According to GGA-PBE, Te2 Ti1 Zr6 in P-62m has a cell volume per atom of 22.2 Å^3/atom.
According to r²SCAN, 4H-SiC in P6_3mc has a hole effective mass (harmonic mean over directions) of 0.599 m_e. When SiC (P63mc) is measured, the hole mass is 1 m_e (4H, 300 K).
According to revPBE+D3(BJ), Br1 Cl2 Li3 in P-6m2 has a wavenumber of the lowest-lying optical phonon at the Brillouin zone centre (negative if imaginary) of 55.04 cm⁻¹.
At the GGA-PBEsol level, M'-YTaO4 (started as Pc) shows a cell volume per atom of 12.1 Å^3/atom. As measured, it has a volume of 12.21 Å³/atom (diffraction).
At the MACE-MPA-0 (machine-learned potential) level, As1 K2 Mn2 P1 in P4mm (remark: doubtful: it relaxed to a cell whose proportions differ from the given one's by over 8%) shows a VRH shear modulus G of 8.10 GPa, an E_Hill of 21.03 GPa, a Poisson's ratio νH in the Hill approximation of 0.298, a polycrystalline longitudinal sound velocity of 3.052 km s⁻¹, a transverse acoustic velocity vT in polycrystalline form of 1.637 km s⁻¹ and a Debye temperature from elastic constants of 181.6 K.
At the GGA-PBEsol level, Ge1 N4 Si2 in Cc (-1.5% biaxial strain in the (001) plane) shows a strain energy Es of 7.555 meV atom⁻¹ and an average in-plane stress (σxx + σyy)/2 (tensile > 0) of -7.910 GPa.
At the AM05 level, SnSF2 in P4/mmm shows a cell volume per atom of 22.6 Å^3/atom.
At the GGA-PBE level, Ag1 Li1 O4 S1 in P6_3 (on the lattice of KLiSO4) shows a wavenumber of the lowest-lying optical phonon at the Brillouin zone centre (negative if imaginary) of -56.98 cm⁻¹, an average ε∞ of 2.661, a zero-frequency electronic refractive index (directional average) of 1.631 and a signed birefringence (nε − nω) of 0.014.
According to GGA-PBE, a 2D slab of Cr1 O6 W1 (on the lattice of WMoO6) (remark: doubtful) has an electron affinity χ of 7.00 eV.
According to GGA-PBE, Al1 In2 N3 in Cmc2_1 has a cell volume per atom of 14.0 Å^3/atom.
At the PBEsol+D3 level, Ga4 In4 S1 Se7 in P3m1 (+0.75% biaxial strain in the (0001) plane) shows a me* of 0.10 m_e.
According to SevenNet-l3i5 (machine-learned potential), Ba2 O6 Sn1 Zr1 in Fm-3m (+2.4% shear strain between [001] and [110]) has a strain energy Es of 2.280 meV atom⁻¹ and a σ_shear of 2.031 GPa.